| Formula | Space group | Case | Theory | Remark | Result | experiment |
|---|---|---|---|---|---|---|
| Al₃SiSr | I4mm | Zn-for-Si substitution, 1 out of 5 | MS-PBEl | - | mean density of states in a window of roughly ±0.4 eV centred on EF 0.317 states/eV per atom | - |
| TiNbFe4 | F-43m | Cu substituting for Fe, 1 in 16 | DFT-PBEsol | - | mean density of states in a window of roughly ±0.4 eV centred on EF 1.226 states/eV per atom; spin polarization around the Fermi energy -6.42 %; total magnetization of the cell 13.99 μB; maximum site-projected spin moment 1.297 μB | - |
| InPt₂ScSr | I-4m2 | Zr-for-Sc substitution, 1 out of 5 | TM | - | mean density of states in a window of roughly ±0.4 eV centred on EF 0.673 states/eV per atom | - |
| BiLa₃NP | P2₁/m | - | DFT-PBEsol | - | mean density of states in a window of roughly ±0.4 eV centred on EF 0.180 states/eV per atom | - |
| Ca₅P₂Sb | Fmmm | Se-for-P substitution, 1 out of 8 | DFT-PBEsol | - | mean density of states in a window of roughly ±0.4 eV centred on EF 0.302 states/eV per atom | - |
| GeSiSn₂ | Cm | - | optB88-vdW | - | mean density of states in a window of roughly ±0.4 eV centred on EF 0.059 states/eV per atom | - |
| Pd₂PtSc₅ | Fmmm | - | TM | - | mean density of states in a window of roughly ±0.4 eV centred on EF 1.123 states/eV per atom | - |
| Pt3Al | I4/mcm | Li substituting for Al, 12.5% Li | SG4 | - | mean density of states in a window of roughly ±0.4 eV centred on EF 0.605 states/eV per atom | - |
| MgO₄V₂ | I4₁/amd | - | vdW-DF2 | not the ground state | mean density of states in a window of roughly ±0.4 eV centred on EF 0.581 states/eV per atom; spin polarization around the Fermi energy 91.20 %; maximum site-projected spin moment 1.825 μB | ordered moment 0.7 μB (for V, neutron diffraction) |
| AgInGa2 | P4/mmm | neutral Ag-on-In antisite, 32-atom cell | r2SCAN+D3(BJ) | - | mean density of states in a window of roughly ±0.4 eV centred on EF 0.361 states/eV per atom | - |
| Al₃GaSc₁₂ | P4/mmm | - | optPBE-vdW | - | mean density of states in a window of roughly ±0.4 eV centred on EF 1.327 states/eV per atom | - |
| CoPt₂Zr | I4/mmm | neutral vacancy on the Zr sublattice, supercell of 36 atoms | r2SCAN+rVV10 | - | mean density of states in a window of roughly ±0.4 eV centred on EF 0.505 states/eV per atom; spin polarization around the Fermi energy -28.13 %; total magnetization of the cell 16.43 μB; maximum site-projected spin moment 2.070 μB | - |
| Al₄HfTi₂ | I4/mmm | - | MS-PBEl | - | mean density of states in a window of roughly ±0.4 eV centred on EF 0.692 states/eV per atom | - |
| CGaV₂ MAX phase | - | Au-for-Ga substitution, 1 out of 8 | DFT-r2SCAN | - | mean density of states in a window of roughly ±0.4 eV centred on EF 0.573 states/eV per atom | - |
| Au₅Ba₂Pt₅ | Pmmm | Hg-for-Au substitution (next to 2 Au and 4 Pt), 20% Hg-doped | DFT-PBEsol | - | mean density of states in a window of roughly ±0.4 eV centred on EF 0.440 states/eV per atom | - |
| BaIn₃Mn | Pm-3m | - | r2SCAN+rVV10 | - | mean density of states in a window of roughly ±0.4 eV centred on EF 0.470 states/eV per atom; spin polarization around the Fermi energy 18.99 %; maximum site-projected spin moment 2.678 μB | - |
| Sn₃Te₄ | R-3m | As-for-Sn substitution (site 2 of 2), 1 out of 12 | HSEsol | - | mean density of states in a window of roughly ±0.4 eV centred on EF 0.423 states/eV per atom | - |
| In₄Sc₅Zr | P4/mmm | neutral In-on-Zr antisite, supercell of 40 atoms | DFT-PBEsol | - | mean density of states in a window of roughly ±0.4 eV centred on EF 0.903 states/eV per atom | - |
| BMg₂Ni₃ | R-3m | neutral Mg-on-Ni antisite, supercell of 24 atoms | r2SCAN+rVV10 | - | mean density of states in a window of roughly ±0.4 eV centred on EF 0.416 states/eV per atom | - |
| AsGa₂In₄N₅ | P1 | neutral vacancy on the N sublattice (site 4 of 5), supercell of 24 atoms | DFT-r2SCAN | - | mean density of states in a window of roughly ±0.4 eV centred on EF 0.172 states/eV per atom | - |
| CaNi₄Sn₂ | I4/mcm | Fe-for-Ni substitution, 1 out of 16 | r2SCAN+rVV10 | - | mean density of states in a window of roughly ±0.4 eV centred on EF 0.652 states/eV per atom; spin polarization around the Fermi energy -10.13 %; maximum site-projected spin moment 2.998 μB | - |
| CuPd₃Se₆ | R3 | - | DFT-r2SCAN | - | mean density of states in a window of roughly ±0.4 eV centred on EF 0.418 states/eV per atom | - |
| BaGaZn₃ | I4mm | - | DFT-HSE06 | - | mean density of states in a window of roughly ±0.4 eV centred on EF 0.465 states/eV per atom | - |
| CaPtSb | Pnma | - | DFT-r2SCAN | - | mean density of states in a window of roughly ±0.4 eV centred on EF 0.367 states/eV per atom | - |